DFT results

With PET-OMat-S (machine-learned potential), we obtain for GaAl2Bi3 intermetallic (space group Pmn21) (remark: without LO-TO splitting) a highest Γ-point phonon frequency of 287 cm⁻¹.

Calculations on K2CrO2 (space group P-3m1) with r²SCAN+rVV10 yield a net spin moment of 0.60 Bohr magnetons per atom.

Calculations on CuNiO2 (space group C2/m) (+1% biaxial strain in the (001) plane) with N12 yield a net spin moment of 0.25 Bohr magnetons per atom.

Calculations on cubic Al3Zr with PET-OMAD-S (machine-learned potential) yield a GH of 58.13 GPa, a VRH Young's modulus of 145.0 GPa, a C11 of 154.5 GPa, a C12 of 65.89 GPa, a C44 of 69.73 GPa and a Voigt-Reuss-Hill Poisson ratio ν_VRH of 0.247. In the lab, Al3Zr (tetragonal, I4/mmm) shows a Young's modulus of 196 GPa. In the lab, Al3Zr (I4/mmm) shows a Poisson's ratio of 0.19 (single crystal).

With r2SCAN meta-GGA, we obtain for MgTiF6 (magnesium titanium fluoride) (space group R-3) (remark: without LO-TO splitting) a highest Γ-point phonon frequency of 678 cm⁻¹.

Calculations on VPt5 intermetallic (space group Cmmm) with r2SCAN meta-GGA yield an electronic DOS in a window of about ±0.2 eV centered on the Fermi energy of 1.053 states/eV per atom, a spin polarization near the Fermi level of 28.38 % and a largest local spin magnetic moment μ_spin of 1.478 μ_B.

Calculations on B19 IrW (biaxial ε∥ = -2.25%, (010) plane) with DFT (PBEsol) yield an electronic DOS in a window of about ±0.2 eV centered on the Fermi energy of 0.582 states/eV per atom, a Fermi velocity averaged over the Fermi surface of 5.962 10⁵ m/s, an energy relative to the unstrained structure of 37.88 meV atom⁻¹ and an average in-plane stress (tensile positive) of -19.01 GPa.

Calculations on Zr2InN (zirconium indium nitride) (space group R3m) with AM05 yield an electronic DOS in a window of about ±0.2 eV centered on the Fermi energy of 0.431 states/eV per atom and a Fermi velocity averaged over the Fermi surface of 3.889 10⁵ m/s.